Computed values

Compound	Symmetry	Case	observed	Theory	Remark	Result
CaSi₂	P4₃32	constrained to the SrSi₂ lattice	unstrained CaSi2 (layered Zintl phase, R-3m): highest zone-centre phonon = 415 cm⁻¹ (powder, Raman spectroscopy)	PET-OMAD-S (machine-learned potential)	without LO-TO splitting	maximum zone-center phonon frequency (no LO-TO splitting) 407 1/cm
ordered Tl₂S₀.₅Se₀.₅	C2/m	under biaxial strain of -2.4% in the (010) plane, other dimensions fixed	-	DFT-r2SCAN	-	density of electronic states g(E) within roughly 0.2 eV on either side of the Fermi level 0.078 states/eV per atom
In₇N₂P₂Sb₃	R3m	-	-	DFT-r2SCAN	-	density of electronic states g(E) within roughly 0.4 eV on either side of the Fermi level 0.116 states/eV per atom
Cs₂CuF₄	I4/mmm	-	-	SevenNet-l3i5 (machine-learned potential)	-	average volume per atom 19.8 Å^3/atom
ordered Hf₀.₇₅Zr₀.₂₅Fe	P4/mmm	+1.12% shear deformation between [110] and [001]	-	MS-PBEl	-	density of electronic states g(E) within roughly 0.2 eV on either side of the Fermi level 0.178 states/eV per atom
ordered SnS₁.₅Te₀.₅	P3m1	-	-	r²SCAN+D3(BJ)	-	density 5.058 g/cm3; avg. NN distance r_NN 2.647 Å; lattice parameter a 3.761 Å; unit-cell edge length c 12.36 Å; average Sn-site bond length (6 nearest neighbors) 2.671 Å
AuIn₄Pd₅	P4/mmm	+2% isotropic strain within the (100) plane	-	MS-B86bl	-	density of electronic states g(E) within roughly 0.2 eV on either side of the Fermi level 0.345 states/eV per atom
O₅Pr₂S₂Ti₂	I4/mmm	-	-	mBEEF	-	largest atomic spin magnetic moment 1.917 μ_B
GeNiTa	Pnma	-	-	SevenNet-0 (machine-learned potential)	-	average volume per atom 14.4 Å^3/atom
Co₂NiPt	Amm2	-4.5% isotropic strain within the (100) plane	-	SOGGA	doubtful: the average over energy may be far from the value at the Fermi level itself, and can even change the other way	density of electronic states g(E) within roughly 0.2 eV on either side of the Fermi level 1.014 states/eV per atom; spin polarisation near the Fermi level -63.55 %
AuBa₂N	R3m	-	-	r²SCAN+D3(BJ)	doubtful: it includes the strain energy of another functional's geometry	ΔH_f -0.66 eV/atom
cubic AgCl₆Cs₂In	-	-	-	DFT-PBEsol	-	min. optical phonon freq. at Γ (imag. as negative) 35.99 1/cm; birefringence (n_e − n_o) 0.000